MnAg₃ (space group Pm3̄m) was studied in r²SCAN (remark: not the ground state), where its mean atomic volume equals 17.1 Å^3/atom.
Ba₂MnSeO₆ (space group P4/mmm) was studied in r²SCAN (remark: not the ground state), where its mean atomic volume equals 12.8 Å^3/atom.
Within r2SCAN+rVV10, Zr5Se8Te2 (space group P3m1) is found to have a mean atomic volume of 26.8 Å^3/atom.
Within PET-OMAD-S (machine-learned potential), HfZrTa₂NbC₅ (space group Imm2) ((001)-plane biaxial strain: +3%) is found to have a mean atomic volume of 12.0 Å^3/atom.
CaMg2CdTe3Se (space group P1) was studied in GGA-PBEsol, where its mean atomic volume equals 26.6 Å^3/atom.
MgAl₂SnO₆ (space group P3̄m1) was studied in rigid-ion Morse (force field) (remark: doubtful: it relaxed to a cell whose proportions differ from the given one's by over 8%), where its mean atomic volume equals 10.5 Å^3/atom.
Hf₃Zr₃PtSb₂ (space group P6̄2m) ((112̄0)-plane biaxial strain: +0.5%) was studied in PET-OMat-S (machine-learned potential), where its mean atomic volume equals 21.9 Å^3/atom.
C₈H₇Cl₄N₂O₂ (space group P2₁/m) (pressure: 4.5 GPa) was studied in r2SCAN+D3(BJ), where its mean atomic volume equals 10.0 Å^3/atom. As measured, C8H7Cl4N2O2 (P21/m) at ambient pressure has a volume of 11.99 Å³/atom (100 K, diffraction).
Sr3Al3Ge2TaO14 (space group P321) was studied in SevenNet-0+D3(BJ) (machine-learned potential), where its mean atomic volume equals 13.3 Å^3/atom.
AlB2-type VB2 (space group P6/mmm) (-1.6% biaxial strain in the (0001) plane) was studied in r²SCAN, where its mean atomic volume equals 7.6 Å^3/atom. Experiment gives unstrained VB2 (P6/mmm) a volume of 7.93 Å³/atom (295 K, diffraction).
Hf₂CrAg (space group P4/mmm) was studied in MACE-MPA-0 (machine-learned potential), where its mean atomic volume equals 18.3 Å^3/atom.
Within GGA-PBEsol, MgCu₃ (space group Pmmn) is found to have a mean atomic volume of 12.9 Å^3/atom.
Within BEEF-vdW, CdGa₃ (space group Cmmm) is found to have a mean atomic volume of 21.0 Å^3/atom.
Within r²SCAN, Mn₇CuO₈ (space group P4/mmm) (remark: not the ground state) is found to have a mean atomic volume of 10.7 Å^3/atom.
TlSe-type InGaTe₂ was studied in r²SCAN, where its mean atomic volume equals 30.9 Å^3/atom.
TiPdSi (space group P6̄2m) was studied in mBEEF, where its mean atomic volume equals 14.5 Å^3/atom.